We ran PBEsol on SnSiC2 (P63mc) (on the lattice of PbSiC2) and found that its calculated smallest direct gap is 1.895 eV. We ran rSCAN on ordered Sc₀.₂₅In₀.₇₅N (P3m1) and found that its calculated smallest direct gap is 0.947 eV. When monoclinic aluminum niobate (C2/m) is calculated with HSE06@PBE, the calculated smallest direct gap is 5.817 eV. When calcium zirconate (CaZrO₃) (P4mm) is calculated with HSE06@PBE, the calculated smallest direct gap is 5.668 eV. When zinc germanium nitride (ZnGeN₂) (R3̄m) (under biaxial strain of +1.5% in the (101̄0) plane) is calculated with r2SCAN, the calculated smallest direct gap is 1.158 eV. In the lab, unstrained ZnGeN2 (Pna21) shows a band gap of 3.42 eV (powder). When silicon (Si) (C2/m) (under biaxial strain of +0.8% in the (001) plane) is calculated with GFN1-xTB (tight binding), the calculated smallest direct gap is 0.372 eV. In the lab, unstrained Si (diamond, Fd-3m) shows a smallest direct gap of 3.4 eV (approximate). We ran GW (G0W0 from PBE) on NbCoPb (F4̄3m) (under biaxial strain of +4.5% in the (110) plane) and found that its calculated smallest direct gap is 1.272 eV. When lanthanum scandate (LaScO₃) (P3̄m1) (lattice fixed to that of LaYO₃) is calculated with HSE06, the calculated smallest direct gap is 4.656 eV. As measured, unstrained LaScO3 (Pnma) has a band gap of 6.0 eV (onset of optical conductivity). We ran GW (G0W0 from PBE) on GeSi3 (R3m) (at 3 GPa) and found that its calculated smallest direct gap is 1.886 eV. We ran GW (G0W0 from LDA) on ordered Si₀.₅Ge₀.₅ (P6̄m2) and found that its calculated smallest direct gap is 0.770 eV. We ran HSE06 on LaYV₂O₈ (I4̄m2) and found that its calculated smallest direct gap is 4.517 eV. We ran r2SCAN0 on Ca₂ZrTiO₆ (Fm3̄m) (lattice fixed to that of Sr₂ZrTiO₆) and found that its calculated smallest direct gap is 4.995 eV.